Simulation summary

At the r2SCAN level, the (221) surface of Zr4BeB7 [Cmm2] shows an E_surf of 2.91 J/m^2.

At the r2SCAN level, cubic Tb3Cu3Sb4 [I-43d] (remark: 4f moments left out) shows a magnetization M of 0.00 μB/atom.

At the DD-r2SCANH level, orthorhombic beryllium aluminum oxide [Pnma] shows a calculated E_gap of 10.45 eV. Measurements on BeAl2O4 (Pnma) find a band gap of 9.0 eV (single crystal, 300 K, estimate from VUV reflection and luminescence excitation spectra).

According to vdW-DF3-opt2, monoclinic NbTeS4 [P2_1/c] (NM calculation) has a volume per atom of 24.9 Å^3/atom.

At the r2SCAN level, CuSe [P-3m1] shows an rms group velocity of electrons at the Fermi energy of 4.09 10⁵ m/s, a plasma energy along the a direction of 3.84 eV, a plasma frequency for light polarized along b of 3.84 eV and a plasma frequency along the c axis of 2.50 eV.

According to r2SCAN+rVV10, MoSi2-type Hf2Cu [I4/mmm] has a bulk modulus of 130 GPa.

According to DD-r2SCANH with spin-orbit coupling, Na4ZnO3 [Cc] has a difference between the lowest direct and fundamental band gaps (E_dir − E_g) in DD-r2SCANH of 0.00 eV.

According to G₀W₀@r2SCAN, rhombohedral In2Sb2Te3 [R-3m] (start: r²SCAN) has a G0W0 electron lifetime at 2 eV of 10.9 fs, an electron inelastic mean free path λ at 2 eV in the G0W0 approximation of 4.1 nm, a τ_h at 2 eV (G₀W₀) of 6.0 fs, an inelastic mean free path (IMFP) of 2 eV holes from G₀W₀ of 3.9 nm and an electron inelastic mean free path λ at 5 eV in the G0W0 approximation of 2.0 nm.

According to r2SCAN+rVV10, tetragonal Mg2GeP2Se [I-4m2] has a bulk modulus of 64 GPa.

According to r2SCAN, fluorite-type thulium dihydride has a volume per atom of 10.8 Å^3/atom. In experiments on TmH2 (Fm-3m), the volume is 10.99 Å³/atom (diffraction).

At the HSE06 level, triclinic In2GaAlSiTe4 [P1] shows a calculated E_g (direct) of 1.92 eV.

At the Boltzmann equation in r2SCAN+U level, MgMo2O7 [P21/c] (temperature: 300) shows an average lattice thermal conductivity at room temperature from the Boltzmann transport equation with r2SCAN+U of 1.07 W m⁻¹ K⁻¹, a minimum over directions of the lattice thermal conductivity κ_l at room temperature from Boltzmann transport using r2SCAN with a Hubbard U correction of 0.69 W m⁻¹ K⁻¹, a κ_L,max/κ_L,min at room temperature from the r²SCAN+U phonon BTE of 1.92, a mode-averaged phonon linewidth normalized by frequency at room temperature in r2SCAN with a Hubbard U correction of 7.9 % and a proportion of κ_lat carried by intermode tunnelling at room temperature calculated with r2SCAN+U of 51 %.

At the r2SCAN+rVV10 level, cubic PrPd2In [Fm-3m] shows a formation energy from the elements of -0.75 eV per atom.

At the r2SCAN level, monoclinic Ag2InAlTe4 [Pc] shows a volume per atom of 32.4 Å^3/atom.

At the r2SCAN+U level, hexagonal cuprous aluminate [P6_3/mmc] shows a formation energy from the elements of -2.38 eV per atom.

According to HSE06, α-molybdenum(VI) oxide has a calculated E_g (direct) of 4.28 eV and a bandgap calculated with spin–orbit coupling (SOC) of 3.31 eV. As measured, it has a band gap of 2.9 eV (crystalline). As measured, MoO3 (orthorhombic alpha-MoO3, Pnma) has a smallest direct gap of 3.2 eV (nanostructure, diffuse reflectance spectroscopy).

At the r2SCAN level, monoclinic Mg3Ti9O16 [Pm] (remark: the magnetic order is undecided) shows a highest magnetic moment on any atom of 0.66 μ_B and a volume magnetization μ_0M of 0.15 T.

At the r2SCAN, of the electrons alone, at long wavelengths level, tetragonal LiBiS2 [I4_1/amd] shows a birefringence of 1.369 and a refractive index of 3.912.

At the r2SCAN level, rhombohedral BeAlAsTe [R3m] shows a volume per atom of 22.8 Å^3/atom.

At the an optimally tuned hybrid (PBE-based) level, triclinic NaW2SbO8 [P1] shows a tuned fraction of short-range exact exchange of 23.2 % and a spread of the WF selected for tuning of 1.11 Å².

At the r2SCAN level, Zr5Al2B8 [P-6m2] shows a volume per atom of 12.4 Å^3/atom.

According to r2SCAN, the (001) face of monoclinic MgFe2As2 [P2/c] has an E_surf of 0.70 J/m^2.

At the r2SCAN, static, by perturbation theory level, rhombohedral PO2 [R3m] shows a maximum static SHG coefficient for parallel polarizations of 1.02 pm/V and a powder average of the second-order non-linear coefficient d at zero frequency of 0.71 pm/V.

At the r2SCAN level, InGa12AlN14 [R3] shows a shear modulus μ of 107 GPa and a modulus of elasticity of 271 GPa.

At the r2SCAN+U level, Cs2Mg3W4O16 [I-42d] shows a calculated E_g (direct) of 5.65 eV.

According to r2SCAN+rVV10, rhombohedral Li2La2Se3 [R-3m] has a magnetization M of 0.00 μB/atom.

According to r2SCAN+rVV10, the (100) face of monoclinic SnBNSe [P2_1] has an E_surf of 0.15 J/m^2.

According to r2SCAN, orthorhombic BeAlB6 [Cmce] has a volume per atom of 8.4 Å^3/atom.

According to r2SCAN, hexagonal Al7B18 [P6/mmm] has a shear modulus μ of 115 GPa and a modulus of elasticity of 287 GPa.

At the r2SCAN level, triclinic Li4Al3Ge3Nb5O25 [P1] (remark: without LO-TO splitting) shows a maximum zone-center phonon frequency (no LO-TO splitting) of 1040 cm-1.

According to r2SCAN+rVV10, triclinic Y4CoAl3W4O24 [P1] has a bulk modulus of 197 GPa.

At the r2SCAN level, hexagonal Ni3InGaGe [P-6m2] shows a formation energy from the elements of -0.32 eV per atom.